DFT results

Q: What does DFT-PBEsol give for zinc-blende CuCl [F-43m] (-2% uniaxial strain along [001])?
A: The density is 4.439 g cm⁻³, the mean nearest-neighbour distance is 2.292 Å, the shortest Cl nearest-neighbour distance is 2.292 Å, the maximum distance from Cl to its first-shell neighbors is 2.292 Å and the average transverse strain is 0.900 %.
Experimentally, unstrained CuCl (γ, zincblende, F-43m) has a density of 4.14 g/cm³.

Task: estimate the DFT-PBEsol result for orthorhombic Ge<sub>2</sub>InSb<sub>3</sub>Se<sub>8</sub> [C222].
Answer: density 5.968 g cm⁻³, mean nearest-neighbour distance 2.773 Å, lattice parameter a 7.944 Å, cell length b 11.06 Å, unit-cell edge length c 7.959 Å and average distance from the In site to its 6 nearest neighbors 2.786 Å

Q: What does DFT-PBEsol give for YCd [Pm-3m]?
A: The density is 6.663 g cm⁻³, the mean nearest-neighbour distance is 3.194 Å, the lattice parameter a is 3.688 Å and the average distance from the Cd site to its 8 nearest neighbors is 3.194 Å.
Measurements on it find a = 3.719 Å (diffraction).

Task: estimate the DFT-PBE result for cubic Al-Ni-Cu compound Al<sub>2</sub>NiCu [Fm-3m].
Answer: density 5.783 g cm⁻³, mean nearest-neighbour distance 2.542 Å, lattice parameter a 5.871 Å and average distance from the Al site to its 12 nearest neighbors 2.673 Å

Task: estimate the DFT-PBE result for TiNbAl6 [P4/mmm].
Answer: density 3.936 g cm⁻³, mean nearest-neighbour distance 2.718 Å, lattice parameter a 3.844 Å, unit-cell edge length c 8.641 Å and average distance from the Nb site to its 12 nearest neighbors 2.841 Å

Task: estimate the DFT-r2SCAN result for orthorhombic indium gallium aluminum antimonide (In<sub>2</sub>Ga<sub>2</sub>AlSb<sub>5</sub>) [C222].
Answer: density 5.301 g cm⁻³, mean nearest-neighbour distance 2.707 Å, lattice parameter a 6.312 Å, cell length b 31.61 Å and unit-cell edge length c 6.312 Å

Task: estimate the DFT-PBEsol result for hexagonal TeZn [P6<sub>3</sub>mc].
Answer: density 5.776 g cm⁻³, mean nearest-neighbour distance 2.620 Å, lattice parameter a 4.269 Å, unit-cell edge length c 7.030 Å and average distance from the Te site to its 4 nearest neighbors 2.622 Å
In experiments on TeZn (P63mc), a = 4.31, c = 7.09 Å (wurtzite, 298 K). In experiments on TeZn (sphalerite, F-43m), the density is 5.668 g/cm³.

Q: What does DFT-PBE give for rhombohedral vanadium nickel aluminum oxide (VNi<sub>2</sub>AlO<sub>6</sub>) [R3]?
A: The density is 5.106 g cm⁻³, the mean nearest-neighbour distance is 1.864 Å, the lattice parameter a is 4.936 Å, the unit-cell edge length c is 13.47 Å and the average distance from the Ni site to its 6 nearest neighbors is 2.036 Å.